Computed values

Calculations on PtS3Se3Sn2 in P1, no. 1 with OFR2 yield a hole mass (harmonic mean over directions) of 0.492 m_e.

With DFT-PBEsol, we obtain for CuRbS in Cmcm, no. 63 (remark: doubtful) a hole mass (harmonic mean over directions) of 1.460 m_e.

Calculations on AgBr2Rb3 in I4/mmm, no. 139 with MS0 (remark: doubtful) yield a hole mass (harmonic mean over directions) of 1.059 m_e.

With TASK, we obtain for Hf2N2Se in P63/mmc, no. 194 a hole mass (harmonic mean over directions) of 0.428 m_e.

Calculations on Al4As4InSb in Imm2, no. 44 with optB88-vdW yield a hole mass (harmonic mean over directions) of 0.177 m_e.

With TASK, we obtain for Ag2BeSiTe4 in I-4, no. 82 a hole mass (harmonic mean over directions) of 0.331 m_e.

Calculations on AlPd2SbZr2 in I-42d, no. 122 with r²SCAN+rVV10 (remark: doubtful) yield a hole mass (harmonic mean over directions) of 0.646 m_e.

Calculations on Cu3AgBr4 in P-43m with DFT-r2SCAN yield a hole mass (harmonic mean over directions) of 0.674 m_e and an energy of mixing from CuBr and AgBr in the F-43m structure of 9.388 meV/atom.

Calculations on Al4BiPSb2 in P-4m2, no. 115 with DFT-PBEsol yield a hole mass (harmonic mean over directions) of 0.141 m_e, a shear modulus (Hill average) of 29.74 GPa, a Young's modulus (Hill average) of 76.02 GPa, an elastic constant C11 of 104.2 GPa and an elastic constant C12 of 25.55 GPa.

With MGGAC, we obtain for Ba4Se2STe in Pmmm a hole mass (harmonic mean over directions) of 0.627 m_e.

Calculations on H2SeTeY2 in P-6m2, no. 187 with DFT-PBEsol yield a hole mass (harmonic mean over directions) of 0.180 m_e, a shear modulus (Hill average) of 64.67 GPa, a Young's modulus (Hill average) of 154.0 GPa, an elastic constant C11 of 163.3 GPa and an elastic constant C12 of 44.03 GPa.

With DFT (LDA), we obtain for CdO6TeTi in P312, no. 149 (remark: doubtful) a hole mass (harmonic mean over directions) of 1.463 m_e.

Calculations on B3N2P in I-4m2 with DFT-r2SCAN (remark: doubtful) yield a hole mass (harmonic mean over directions) of 0.284 m_e.

Calculations on Ag2Ga2STe3 in C2, no. 5 with mTASK yield a hole mass (harmonic mean over directions) of 0.286 m_e.

With DFT-r2SCAN, we obtain for BaLi4Sb2 in R-3m, no. 166 a hole mass (harmonic mean over directions) of 0.362 m_e.

With DFT-r2SCAN, we obtain for AlCu2GaSe2Te2 in C2, no. 5 a hole mass (harmonic mean over directions) of 0.265 m_e.

With DFT-r2SCAN, we obtain for AgCaSb in P63mc, no. 186 a hole mass (harmonic mean over directions) of 0.198 m_e, a shear modulus (Hill average) of 31.19 GPa, a Young's modulus (Hill average) of 78.62 GPa, an elastic constant C11 of 111.1 GPa and an elastic constant C12 of 53.43 GPa. Measurements on AgCaSb (Pnma) find a hole mass of 0.5 m_e (polycrystal, 323 K, Seebeck and Hall data).

With r²SCAN+D4, we obtain for Al2CuLiSe4 in I-4, no. 82 a hole mass (harmonic mean over directions) of 0.839 m_e.

With MS0, we obtain for ScInCO in R-3m (remark: doubtful: the gap is so narrow that the bands may be inverted) a hole mass (harmonic mean over directions) of 0.271 m_e.

With HLE16, we obtain for Ag2O4PTl in I-42m, no. 121 a hole mass (harmonic mean over directions) of 1.933 m_e.

Calculations on Bi4Se3STe2 in Pm with HSE06+D3(BJ) (remark: doubtful) yield a hole mass (harmonic mean over directions) of 0.219 m_e.

With WC, we obtain for HgS2Te2Zn3 in Cm, no. 8 (remark: doubtful) a hole mass (harmonic mean over directions) of 0.225 m_e.

Calculations on BaBr2CdO2Pb in Cm, no. 8 with DFT-PBEsol yield a hole mass (harmonic mean over directions) of 1.930 m_e, a shear modulus (Hill average) of 15.89 GPa, a Young's modulus (Hill average) of 41.42 GPa, a Poisson's ratio (Hill average) of 0.303 and a longitudinal speed of sound in a polycrystal of 2.955 km/s.

Calculations on AlKS3 in Cmc21, no. 36 with DFT-PBEsol yield a hole mass (harmonic mean over directions) of 0.373 m_e.

Calculations on BeCdZn2Te4 in R3m with r²SCAN+D3(BJ)-ATM+SOC yield a hole mass (harmonic mean over directions) of 0.264 m_e.

Calculations on Ag2AsPN4 in I-4 with DFT (LDA) (remark: doubtful) yield a hole mass (harmonic mean over directions) of 1.542 m_e.

Calculations on HfI8Th in I-4m2, no. 119 with DFT-r2SCAN yield a hole mass (harmonic mean over directions) of 0.632 m_e.

With r²SCAN+rVV10, we obtain for CaOCl in C2/m a hole mass (harmonic mean over directions) of 2.432 m_e.

With mBEEF, we obtain for CdMgS3Zn in R3m, no. 160 a hole mass (harmonic mean over directions) of 0.603 m_e.

With DFT-PBEsol, we obtain for Ga2Ge3Lu2O14Si in C2/m, no. 12 a hole mass (harmonic mean over directions) of 1.411 m_e, a shear modulus (Hill average) of 70.91 GPa, a Young's modulus (Hill average) of 192.2 GPa, a highest zone-centre vibration of the computed cell of 861.0 cm⁻¹, a Poisson's ratio (Hill average) of 0.355 and a longitudinal speed of sound in a polycrystal of 6.595 km/s.

With DFT (LDA), we obtain for HgLiRbSe2 in I-4m2, no. 119 a hole mass (harmonic mean over directions) of 0.258 m_e.

Calculations on HgS2Se2Zn3 in Pm, no. 6 with DFT (LDA) yield a hole mass (harmonic mean over directions) of 0.225 m_e, a shear modulus (Hill average) of 27.29 GPa, a Young's modulus (Hill average) of 72.76 GPa, a Poisson's ratio (Hill average) of 0.333 and a longitudinal speed of sound in a polycrystal of 4.287 km/s.